Crystal & Symmetry & Method & Volume per atom [Å3/atom] & lab value \\
\hline
SiGe & Ama2 & GFN1-xTB (tight binding) & 23 & - \\
orthorhombic CaF$_{2}$ & - & SevenNet-0+D3(BJ) (machine-learned potential) & 12 & CaF2 (Fm-3m): volume 13.59 Å³/atom (diffraction) \\
TiCoNi$_{2}$Al$_{2}$ & P3m1 & EAM (force field) & 14 & - \\
Pb$_{2}$SeS & P4/mmm & WC & 28 & - \\
Zn2CdHg3S3Te3 & Cm & r²SCAN & 28 & - \\
GeBiSbTe4 & R3m & rev-vdW-DF2 & 32 & - \\
HfSnSeS3 & C2/m & PBE+D3(BJ) & 23 & - \\
YCu & Pm-3m & GGA-PBE & 21 & - \\
β-AlH$_{3}$ & - & PET-OMat-S (machine-learned potential) & 12 & AlH3 (Pnnm): volume 9.52 Å³/atom (293 K, diffraction) \\
CoNiAs$_{2}$ & P-3m1 & MACE-MPA-0 (machine-learned potential) & 14 & - \\
In$_{2}$YScN$_{4}$ & P3m1 & PET-OMat-S (machine-learned potential) & 16 & - \\
Li$_{2}$SbAsO$_{6}$ & R3 & SevenNet-l3i5 (machine-learned potential) & 11 & - \\